First-principles data

V2RhInO8 (Pmma, no. 51)
functional: HSE06 hybrid DFT
computed bandgap: 2.50 eV

Co2TaSn (Fm-3m)
functional: DFT (PBEsol)
computed bandgap: 0.00 eV

Au2MgI4 (I41/a, no. 88)
functional: HSE06 hybrid DFT
computed bandgap: 3.02 eV

TiLi2TeO6 (Pnn2, no. 34)
functional: HSE06 hybrid DFT
computed bandgap: 4.23 eV
measured: band gap 3.67 eV

CaAs2O6 (P-31m, no. 162)
functional: HSE06 hybrid DFT
computed bandgap: 5.71 eV

Ca2Mg3ZnN4 (P-3m1)
functional: HSE06 hybrid DFT
computed bandgap: 2.88 eV

Sr3H12B2 (Immm, no. 71)
functional: r2SCAN meta-GGA
computed bandgap: 2.53 eV

AlCa3N3 (P63/m, no. 176)
functional: r2SCAN meta-GGA
computed bandgap: 1.17 eV

Al7CuTh4 (P-6m2, no. 187)
functional: r2SCAN meta-GGA
computed bandgap: 0.00 eV

TiSr2GeO6 (Fm-3m, no. 225)
functional: r2SCAN+rVV10
computed bandgap: 3.20 eV

ScPSe (P4/nmm, no. 129)
functional: HSE06 hybrid DFT
computed bandgap: 0.00 eV

BiSr2I (R-3m, no. 166)
functional: HSE06 hybrid DFT
computed bandgap: 1.56 eV

spinel cadmium thioaluminate
functional: r2SCAN meta-GGA
computed bandgap: 3.02 eV
measured: CdAl2S4 (tetragonal, I-4): band gap 4.2 eV (approximate)

half-Heusler RhZrSb
functional: HSE06 hybrid DFT
computed bandgap: 1.55 eV

Cs2PtI4 (P4/mmm)
functional: r2SCAN+rVV10
computed bandgap: 1.63 eV

AlGaMgTe4 (I-4, no. 82)
functional: HSE06 hybrid DFT
computed bandgap: 2.15 eV